{"compound": "LiInO2 (lithium indium oxide)", "space_group": "P-6m2", "method": "HSE06@PBE", "calculated band gap Eg [eV]": 1.97, "measured": "LiInO2 (I41/amd): optical gap 4.0 eV (from a Tauc plot, at an unstated temperature, by diffuse reflectance, on a powder)"}
{"compound": "ordered Cd0.5Zn0.5O", "space_group": "R3m", "method": "PBE", "elastic stiffness coefficient c44 [GPa]": 21.58, "Poisson's ratio (Voigt–Reuss–Hill average)": 0.402, "speed of sound (longitudinal, polycrystalline) [km/s]": 5.145, "polycrystalline transverse sound velocity [km/s]": 2.083, "θD from elastic constants [K]": 289.3}
{"compound": "BiSbSTe2", "space_group": "R3m", "method": "PET-MAD-S 1.6+D3(BJ) (machine-learned potential)", "softest optical mode frequency at q = 0 (negative if unstable) [1/cm]": 38.75}
{"compound": "Mg3GaC", "space_group": "Pm-3m", "method": "RPBE", "density of electronic states g(E) within roughly 0.2 eV on either side of the Fermi level [states/eV per atom]": 0.345, "Hill shear modulus [GPa]": 38.72, "E_Hill [GPa]": 95.50, "elastic stiffness coefficient c11 [GPa]": 114.0, "elastic stiffness coefficient c12 [GPa]": 32.51, "elastic stiffness coefficient c44 [GPa]": 37.42}
{"compound": "ordered InP0.5As0.5", "space_group": "R3m", "method": "GFN1-xTB (tight binding)", "energy relative to the R-3m phase [meV per atom]": 215.1}
{"compound": "Li2AuSn", "space_group": "F-43m", "system": "+1.2% isotropic strain within the (111) plane", "method": "SevenNet-l3i5 (machine-learned potential)", "total energy per atom referenced to zero strain [meV per atom]": 1.373, "mean in-plane stress σ∥ (positive = tensile) [GPa]": 1.035}
{"compound": "BaZr3O6", "space_group": "P4/mmm", "method": "PBEsol", "crystal density [g/cm3]": 6.062, "average nearest-neighbor distance ⟨dNN⟩ [Å]": 2.198, "a-axis length [Å]": 4.120, "unit cell dimension c [Å]": 8.182, "mean distance between the Zr site and its first-shell neighbors [Å]": 2.434}
{"compound": "LiMoPO5", "space_group": "Pnma", "system": "+0.5% isotropic strain within the (100) plane", "method": "SevenNet-0 (machine-learned potential)", "mean atomic volume [A^3/atom]": 11.8}
{"compound": "B2NP", "space_group": "P-3m1", "method": "r²SCAN", "density of electronic states g(E) within roughly 0.2 eV on either side of the Fermi level [states/eV per atom]": 0.270, "average electron speed at the Fermi level [10⁵ m/s]": 10.21}
{"compound": "ordered Rb1.5K1.5AgO", "space_group": "P4mm", "method": "r²SCAN", "remark": "doubtful", "CBM effective mass [m_e]": 0.35}
{"compound": "HfTi4Se10", "space_group": "P-3m1", "system": "at 6 GPa", "method": "WC", "density of electronic states g(E) within roughly 0.4 eV on either side of the Fermi level [states/eV per atom]": 0.297}
{"compound": "InGa2Sb3", "space_group": "Imm2", "method": "PET-MAD-S 1.6 (machine-learned potential)", "formation energy [eV atom⁻¹]": -0.23}
{"compound": "NiAs-type barium monoxide", "method": "AM05", "remark": "doubtful", "reciprocal of the direction-averaged inverse hole effective mass [m_e]": 0.765}
{"compound": "Ga5Al2P2As5", "space_group": "R3m", "system": "under uniaxial strain of +3% in the [1-100] direction, other dimensions fixed", "method": "GFN1-xTB (tight binding)", "total energy per atom referenced to zero strain [meV per atom]": 6.694, "uniaxial stress σ (positive in tension) [GPa]": 3.040}
{"compound": "ordered HfW0.5Mo0.5N2", "space_group": "C2/m", "system": "ε_[010] = +1.2%, uniaxial", "method": "r²SCAN", "distance from N to its farthest first-shell neighbor [Å]": 2.261, "⟨ε⊥⟩ [%]": -0.291}
{"compound": "HfZr2TiSi4", "space_group": "Pm", "system": "-2% uniaxial strain along [001]", "method": "PBE", "a-axis length [Å]": 6.931, "b-axis lattice constant [Å]": 3.777, "unit cell dimension c [Å]": 10.24, "crystal density [g/cm3]": 6.455, "average nearest-neighbor distance ⟨dNN⟩ [Å]": 2.558, "distance from hafnium to the closest atom in its first coordination shell [Å]": 2.632}